Computed values

Compound & Space group & Case & Functional & Remark & Result & expt. \\
\hline
chalcopyrite AlLiTe$_{2}$ & - & Sb on the Te site & the study of a defect (r2SCAN+rVV10, along one configuration coordinate) & - & room-temperature spectral width of the acceptor emission 0.34 eV; Huang-Rhys factor of the defect 11.4 & - \\
CaO$_{4}$Pd$_{3}$ & Cmmm & - & r2SCANh & - & average volume per atom 12 Å³/atom & CaO4Pd3 (Pm-3n): volume = 11.86 Å³/atom (diffraction) \\
ordered W$_{0.5}$Mo$_{0.5}$O$_{3}$ & P2$_{1}$/m & - & r2SCAN+rVV10 & - & calculated bandgap 1.7 eV & - \\
Fe$_{5}$Si$_{3}$ & Cmmm & - & r2SCAN meta-GGA & - & E$_{f}$ -0.2 eV per atom & Fe5Si3 (P63/mcm): formation enthalpy = -245 kJ/mol (298 K) \\
C$_{2}$NRe$_{6}$ & Cmcm & - & r2SCAN meta-GGA & - & average volume per atom 11 Å³/atom & - \\
(010)-oriented BaNiO₂ surface & Cmcm & - & RPBE & relaxed again to a volume 8% larger than its try's & RPBE ΔE$_{ads}$(*H) -0.06 eV & - \\
C$_{2}$GaHg$_{2}$Ta$_{4}$ & P6$_{3}$/mmc & - & r2SCAN meta-GGA & - & elastic shear modulus 81 GPa; tensile modulus 209 GPa & - \\
Ga$_{3}$MnNb$_{11}$O$_{36}$W & P1 & - & HSE06 hybrid DFT & - & calculated bandgap 3.0 eV & - \\